Simulation summary

Ge3Si5 (space group Amm2), -1.6% uniaxial strain along [010]
functional: LDA
energy relative to the unstrained cell: 2.657 meV/atom
uniaxial stress, positive in tension: -2.549 GPa

Zn6S2Se3Te (space group Cm), -3.6% uniaxial strain along [010]
functional: Stillinger-Weber (force field)
energy relative to the unstrained cell: 9.029 meV/atom
uniaxial stress, positive in tension: -3.488 GPa

B8N7As (space group Fmm2)
functional: rev-vdW-DF2
formation energy: -0.77 eV/atom

PdPt3Ge2Si2 (space group Pm)
functional: PBE
mean distance from the Pd site to its 10 nearest neighbours: 2.739 Å

PtIn2 (space group Fm-3m)
functional: PBEsol
formation energy: -0.45 eV/atom

α-quartz SiO2 (space group P3221), -0.8% biaxial strain in the (0001) plane
functional: rigid-ion Morse (force field)
volume: 12.5 Å³/atom
observed: unstrained SiO2 (P3221): volume 12.56 Å³/atom (diffraction)

antifluorite dilithium telluride (space group Fm3̄m, #225), at 6 GPa
functional: PBEsol
static dielectric constant: 7.1

BiSb3Se2Te4, sheet, +1% uniaxial strain along a shortest lattice vector
functional: HSE06@PBE
calculated smallest direct gap: 1.289 eV

Mn₁₅Co (space group Pm3̄m, #221)
functional: PET-OMat-S (machine-learned potential)
volume: 11.4 Å³/atom

MgCd₂SSe₂ (space group P3̄m1, #164)
functional: PBE
remark: doubtful
static dielectric constant: 36.8

B1 cadmium(II) sulfide
functional: PBE
volume: 20.8 Å³/atom
observed: CdS (F-43m): volume 24.81 Å³/atom (diffraction)

ordered IrGe₀.₂₅Si₀.₇₅ (space group Pm, #6), on the lattice of Pt4GeSi3
functional: PBEsol
mean distance to the nearest neighbour: 2.431 Å
mean distance from the Ir site to its 10 nearest neighbours: 2.698 Å